First-principles data

Experimentally, InPO4 (Cmcm) has a volume of 11.75 Å³/atom (diffraction). At the SevenNet-0+D3(BJ) (machine-learned potential) level, indium(III) phosphate (#82) shows a V/N of 17.3 Å^3/atom. As measured, Sb2Te3 (R-3m) has a volume of 31.24 Å³/atom (diffraction). At the HSE06+D3(BJ) level, alpha-antimony tritelluride shows a V/N of 30.4 Å^3/atom.